First-principles data

We ran r2SCAN+rVV10 on trigonal ordered W₀.₂₅Mo₀.₇₅Se₀.₅Te₁.₅ (space group P3m1, trigonal) and found that its harmonic mean of the directional hole effective masses is 0.680 m_0.
We ran LDA on hexagonal ordered Hg₀.₅Mg₀.₅S (space group P6₃mc, hexagonal) and found that its harmonic mean of the directional hole effective masses is 0.302 m_0, its shear modulus (VRH average) is 15.39 GPa, its E_Hill is 42.62 GPa, its C11 is 85.36 GPa and its C12 is 56.08 GPa.
When rhombohedral ordered AlP₀.₅As₀.₂₅Sb₀.₂₅ (space group R3m, rhombohedral) is calculated with PBE, the harmonic mean of the directional hole effective masses is 0.271 m_0, the shear modulus (VRH average) is 39.17 GPa, the E_Hill is 98.44 GPa, the C11 is 125.8 GPa and the C12 is 40.43 GPa.
When rhombohedral SrY₂SnO₆ (space group R32, rhombohedral) is calculated with PBE (remark: doubtful), the harmonic mean of the directional hole effective masses is 2.434 m_0.
When grattarolaite (Fe₃PO₇) (ε_biax = +1.2% in the (0001) plane) is calculated with LDA+U (remark: not the ground state), the harmonic mean of the directional hole effective masses is 1.950 m_0 and the maximum atom-resolved spin moment is 4.294 μ_B. In experiments on unstrained Fe3PO7 (rhombohedral, non-centrosymmetric, R3m), the ordered moment is 4.3 μB (powder, for Fe).
When a sheet of Sc₂SeTe₂ (uniaxial strain of +2.4% in the sheet plane, transverse to the shortest primitive vector) is calculated with WC, the harmonic mean of the directional hole effective masses is 0.175 m_0.
When Pb4Sn2Nb2O13 (space group Imm2) is calculated with PBE, the harmonic mean of the directional hole effective masses is 1.108 m_0.
We ran PBEsol on In2Ga3N5 (space group C2) (-1% uniaxial strain along [010]) and found that its harmonic mean of the directional hole effective masses is 0.207 m_0 and its strain-induced change in total energy is 0.558 meV atom⁻¹.
When orthorhombic ordered Sn₀.₅Ge₀.₅N (space group Ima2, orthorhombic) (applied [001]–[100] shear of +2.4%) is calculated with PBEsol, the harmonic mean of the directional hole effective masses is 0.568 m_0, the strain-induced change in total energy is 1.206 meV atom⁻¹ and the shear stress σ_s is 1.170 GPa.
When tetragonal K₂PdF₄ (space group P4/mmm, tetragonal) is calculated with TPSS (remark: doubtful), the harmonic mean of the directional hole effective masses is 1.484 m_0.
When rock-salt SrTe is calculated with PBEsol, the harmonic mean of the directional hole effective masses is 0.328 m_0.
When tetragonal Ru₂Ge₃ (space group P-4c2, tetragonal) is calculated with LDA, the harmonic mean of the directional hole effective masses is 0.270 m_0.
We ran LDA on orthorhombic HfF₂I₂ (space group Cmmm, orthorhombic) and found that its harmonic mean of the directional hole effective masses is 0.731 m_0.
When Li4ZrCO6 (space group C2) (on the lattice of Li4TiCO6) is calculated with PBEsol (remark: doubtful), the harmonic mean of the directional hole effective masses is 1.913 m_0.
We ran PBE on rhombohedral ordered ScGa₀.₅Al₀.₅O₃ (space group R3, rhombohedral) (at 10 gigapascals) (remark: doubtful) and found that its harmonic mean of the directional hole effective masses is 1.141 m_0.
We ran LDA on trigonal ordered MoSe₁.₅Te₀.₅ (space group P3m1, trigonal) and found that its harmonic mean of the directional hole effective masses is 1.201 m_0.
We ran r²SCAN on monoclinic SiO₂ (space group C2/c, monoclinic) (uniaxial [100] strain of -2.25%, laterally clamped) (remark: doubtful) and found that its harmonic mean of the directional hole effective masses is 3.239 m_0.
When orthorhombic SiSe₂ (ε_biax = -0.75% in the (001) plane) is calculated with r2SCAN+D3(BJ), the harmonic mean of the directional hole effective masses is 1.250 m_0, the strain-induced change in total energy is 0.326 meV atom⁻¹ and the mean biaxial stress (tension positive) is -0.196 GPa.
When MgZn7S6Se2 (space group P3m1) (-3% biaxial strain in the (0001) plane) is calculated with r²SCAN, the harmonic mean of the directional hole effective masses is 0.437 m_0, the strain-induced change in total energy is 18.36 meV atom⁻¹ and the mean biaxial stress (tension positive) is -4.785 GPa.
We ran PBEsol on orthorhombic HfSnO₄ (space group Pmma, orthorhombic) (ε_biax = -4.5% in the (100) plane) and found that its harmonic mean of the directional hole effective masses is 3.427 m_0, its strain-induced change in total energy is 59.73 meV atom⁻¹ and its mean biaxial stress (tension positive) is -10.98 GPa.
We ran GLLB-SC on trigonal AlB₂P₃ (space group P3m1, trigonal) (uniaxially strained by +1% along [0001]) and found that its harmonic mean of the directional hole effective masses is 0.379 m_0.
When Al3BN4 (space group P-43m) (+1.2% biaxial strain in the (001) plane) is calculated with PBEsol, the harmonic mean of the directional hole effective masses is 0.861 m_0, the strain-induced change in total energy is 2.766 meV atom⁻¹ and the mean biaxial stress (tension positive) is 4.040 GPa.
We ran LDA on monoclinic ordered InGa₀.₅Al₀.₅O₃ (space group Cm, monoclinic) (uniaxial [010] strain of +2.25%, laterally clamped) (remark: doubtful) and found that its harmonic mean of the directional hole effective masses is 2.333 m_0.
We ran rev-vdW-DF2 on orthorhombic PHF₂ (space group P2₁2₁2₁, orthorhombic) (ε_biax = -2.25% in the (001) plane) (remark: doubtful) and found that its harmonic mean of the directional hole effective masses is 1.372 m_0.
When tetragonal ordered Ca₀.₅Sr₀.₅SnO₃ (space group P4/mmm, tetragonal) is calculated with PBE (remark: doubtful), the harmonic mean of the directional hole effective masses is 1.044 m_0.
When orthorhombic ordered Hf₀.₂₅Zr₀.₂₅Ti₀.₅O₂ (space group Pmmm, orthorhombic) (ε_biax = -1% in the (001) plane) is calculated with PBE (remark: doubtful), the harmonic mean of the directional hole effective masses is 2.560 m_0.
When orthorhombic CsCu₂Br₃ (space group Cmcm, orthorhombic) is calculated with PBE, the harmonic mean of the directional hole effective masses is 1.833 m_0.
When tetragonal ZrGeO₄ (space group I-4m2, tetragonal) is calculated with PBEsol+D3(BJ)-ATM (remark: doubtful), the harmonic mean of the directional hole effective masses is 5.072 m_0.
When rhombohedral CsNiP₃O₉ (space group R3, rhombohedral) is calculated with optB86b-vdW+U (remark: doubtful), the harmonic mean of the directional hole effective masses is 4.375 m_0.
When tetragonal ordered Ba₀.₅Sr₀.₅TiO₃ (space group P4mm, tetragonal) (ε_biax = -1.5% in the (001) plane) is calculated with PBEsol (remark: doubtful), the harmonic mean of the directional hole effective masses is 1.214 m_0.
When cubic CsPbBr3 (space group Pm-3m) is calculated with LDA (VWN), the harmonic mean of the directional hole effective masses is 0.152 m_0. In experiments on CsPbBr3 (Pnma), the hole mass is 0.26 m_e (angle-resolved photoelectron spectroscopy).
We ran LDA on hexagonal ZnS (uniaxially strained by -3% along [1-100]) and found that its harmonic mean of the directional hole effective masses is 0.460 m_0, its strain-induced change in total energy is 4.599 meV atom⁻¹ and its uniaxial stress (tension positive) is -2.561 GPa. In the lab, unstrained ZnS (P63mc) shows a hole mass of 1.4 m_e (along c, top).